Calculated properties

CdMg6O7 (I4/mmm) | LDA | calculated smallest direct gap 2.969 eV
GaInBP3 (P3m1) | mTASK | hole mass (harmonic mean over directions) 0.270 m_e
GaInS2Se (Cmc21), -1.5% uniaxial strain parallel to [010] | r²SCAN+D3(BJ) | lattice constant a 3.856 Å | lattice constant b 19.24 Å | lattice constant c 6.218 Å | density 4.717 g/cm³ | mean distance to the nearest neighbour 2.352 Å | shortest distance from S to its first shell of neighbours 2.230 Å
ordered Zr0.5Ti1.5Pd (Amm2) | LAK | density of states within about 0.4 eV of the Fermi level 0.696 states/eV per atom
Na3K3SbAs2H3 (R3) | r2SCAN | mean electron mass 0.26 m_e
ZnPdZr4 (Cmmm) | optPBE-vdW | energy of formation -0.35 eV/atom
pyrochlore Lu2Ti2O7 (Fd-3m), -1% uniaxial strain along [001] | PBEsol | volume 11.2 Å³/atom
BaZrO3 (I4/mcm), +3% shear strain between [110] and [001] | PBEsol | lowest optical phonon at the zone centre (negative if imaginary) 40.33 cm⁻¹ | mean electronic relative permittivity 4.950 | long-wavelength refractive index (mean over directions) 2.225; vs measured: unstrained BaZrO3 (Pm-3m): electronic permittivity 4
Hf4Te3Se (I4mm) | HSE06+D3(BJ) (remark: doubtful: it relaxed to a cell whose proportions differ from the given one's by over 8%) | energy of formation -1.01 eV/atom
D022 TaAl3 (I4/mmm), -1% biaxial strain in the (001) plane | EAM (force field) | volume 16.8 Å³/atom; vs measured: unstrained TaAl3 (I4/mmm): volume 15.75 Å³/atom (293 K, diffraction)
CdMg2Se2Te (Cmc21) | PBEsol | mean electron mass 0.15 m_e
NbLu2LiO6 (R3), lattice parameters set to LiLa2NbO6 values | r2SCAN | lowest optical phonon at the zone centre (negative if imaginary) 111.2 cm⁻¹ | mean electronic relative permittivity 4.171 | long-wavelength refractive index (mean over directions) 2.042 | birefringence (extraordinary less ordinary index) -0.107
Ba2AgAuO4 (C2/m) | r2SCAN | density 7.436 g/cm³ | mean distance to the nearest neighbour 2.188 Å | lattice constant a 7.364 Å | lattice constant b 10.17 Å | lattice constant c 3.838 Å | β of the conventional cell 90.18 °
ordered Sn0.25Ge0.125Si0.625 (Pmm2) | HISS | transverse speed of sound in a polycrystal 3.798 km/s | elastic Debye temperature 437.7 K
Sc2Te (I4/mmm), biaxially strained by -1.5% in the (001) plane | HISS | density of states within about 0.2 eV of the Fermi level 0.686 states/eV per atom | energy relative to the unstrained cell 4.857 meV/atom | mean in-plane stress, positive in tension -2.494 GPa
RuMo (Pm-3m) | v2-sregTM (remark: doubtful) | density of states within about 0.2 eV of the Fermi level 1.538 states/eV per atom | spin polarisation near the Fermi level 25.82 % | largest spin moment on one atom 0.500 μB
Sb2Se2Te (R-3m), at p = 3 GPa | rev-vdW-DF2 | volume 27.0 Å³/atom; vs measured: Sb2Se2Te (R3m) at ambient pressure: volume 28.79 Å³/atom (diffraction)
Zn2SiO4-III (Pnma), -0.5% biaxial strain in the (010) plane | DD-PBE0 | calculated band gap 6.30 eV; vs measured: unstrained Zn2SiO4 (willemite, R-3): band gap 5.4 eV
Bi4Se4I3Br (Cm) | r²SCAN+D3(BJ) | energy of formation -0.63 eV/atom
ZrVCN (R-3m), lattice parameters set to VTiCN values | PBEsol | density of states within about 0.2 eV of the Fermi level 0.379 states/eV per atom
Sn4AuIr (P4/mmm) | HISS | calculated band gap 0.00 eV
CsAcO2 (P63/mmc) | LDA | mean electron mass 0.55 m_e
chalcopyrite silver gallium sulfide (I-42d) | r2SCAN | energy of formation -0.65 eV/atom; vs measured: formation enthalpy -302.8 kJ/mol (298 K, EMF)
BeLi2SiTe4 (I-4) | PBEsol | static permittivity 9.0